Computed values

Sr3GeSe4 (Pm-3m); DFT (PBE); computed direct gap E_g,dir 1.033 eV
elemental silicon (Si) (I-43m), at 1 GPa; SCC-DFTB (tight binding); directional harmonic mean hole mass ⟨1/m_h*⟩⁻¹ 1.407 m0 [observed: Si (Fd-3m) at ambient pressure: hole mass 0.54 m_e]
tetragonal sodium metatantalate (P4/mbm); DFT (PBE); ρ 6.819 g/cm3; average nearest-neighbor distance 2.106 Å; unit-cell edge length a 5.548 Å; unit-cell parameter c 3.987 Å; average distance from the Na site to its 8 nearest neighbors 2.664 Å [observed: a = 5.508, c = 3.882 Å (tetragonal perovskite, powder, sol-gel, 50 nm crystallites, X-ray diffraction); NaTaO3 (Pnma): density 7.127 g/cm³ (single crystal)]
CeFeRuP2 (I-4m2); PET-OMat-S (machine-learned potential); formation energy per atom -0.98 eV per atom
Re3C (Cmcm), at 6 GPa; DFT (PBE); average volume per atom 12.2 A^3/atom
TiS2 (P63mc); PBE+D3(BJ); average volume per atom 18.5 A^3/atom [observed: TiS2 (C2/m): volume 39.12 Å³/atom (diffraction)]
HfZrSr2O6 (P4mm); DFT (PBE) (remark: doubtful); directional harmonic mean hole mass ⟨1/m_h*⟩⁻¹ 1.387 m0
Hg2ZnTe3 (I-4m2); Stillinger-Weber (force field); average volume per atom 31.8 A^3/atom
rocksalt vanadium(III) nitride (Fm-3m), keeping the TiN lattice; DFT (r2SCAN) (remark: doubtful); polycrystalline P-wave velocity 6.351 km s⁻¹; polycrystalline transverse sound velocity 2.731 km s⁻¹; θ_D^el 433.4 K [observed: unstrained VN (B1, Fm-3m): Debye temperature 420 K (calorimetric, computed per mole of metal atoms, not per mole of all atoms, low-temperature specific heat)]
zirconium(IV) selenide (ZrSe2), 2D sheet, uniaxially strained in-plane by +3%, normal to a shortest lattice vector; DFT (PBEsol) (remark: without LO-TO splitting); maximum zone-center phonon frequency (no LO-TO splitting) 250 1/cm
Sn3TiS8 (R-3m), ε_[11-20] = +1%, uniaxial; DFT (r2SCAN); computed band gap E_g 0.76 eV
InGaAsSb (P3m1); PBE+D3; wavenumber of the lowest-lying optical phonon at the Brillouin zone centre (negative if imaginary) 37.89 1/cm
ZrAl2SrO6 (R32), at 4 GPa; DFT (PBEsol); average volume per atom 10.0 A^3/atom
Nb4CN3 (Imm2), ε_[010] = +2.4%, uniaxial; DFT (PBEsol); density of states N(E) averaged over approximately E_F ± 0.2 eV 0.399 states/eV per atom; E(ε) − E(0) 14.05 meV per atom; tension-positive uniaxial stress 17.34 GPa
PdHf2 (I4/mmm); DFT (PBEsol); density of states N(E) averaged over approximately E_F ± 0.2 eV 0.639 states/eV per atom; avg. Fermi velocity v_F 4.576 10⁵ m/s
TiCo (Pm-3m), at 12 GPa; DFT (PBEsol) (remark: doubtful); magnetization M 0.27 μ_B/atom
ZrTiS2Se2 (P3m1); PBE+D3(BJ) (remark: without LO-TO splitting); maximum zone-center phonon frequency (no LO-TO splitting) 338 1/cm
strontium cerium oxide (SrCeO3) (P3m1), +2.4% equibiaxial strain in (0001), other strain components zero; DFT (PBE) (remark: doubtful); distance from strontium to the furthest atom in its first coordination sphere 2.892 Å
cubic strontium difluoride, (110) in-plane biaxial strain of -0.5%; DFT (PBEsol); average volume per atom 15.8 A^3/atom [observed: unstrained SrF2 (Fm-3m): volume 16.26 Å³/atom (diffraction)]
ZrHfS2Se2, 2D sheet; DFT (PBE); unit-cell edge length a 3.716 Å; unit-cell parameter b 6.444 Å; average nearest-neighbor distance 2.604 Å; vertical height h between the lowest and highest atoms 3.252 Å
hafnium titanate (HfTiO4) (P-4m2), at 9 GPa; PET-MAD-S 1.6 (machine-learned potential); average volume per atom 10.0 A^3/atom
Sc3GaAl2N6 (Cm), on the lattice of Sc3InAl2N6; DFT (PBEsol) (remark: doubtful); directional harmonic mean hole mass ⟨1/m_h*⟩⁻¹ 4.067 m0
Sn4SSe6Te (Pm); PBE+D3(BJ); ρ 5.880 g/cm3; average nearest-neighbor distance 2.720 Å; unit-cell edge length a 6.674 Å; unit-cell parameter b 3.838 Å; unit-cell parameter c 12.42 Å; angle β between the conventional lattice vectors a and c 100.4 degrees
AgLi5O2S (P4/mmm), +1.5% axial strain along [100] at fixed cross-section; PBE0@PBE; computed direct gap E_g,dir 4.282 eV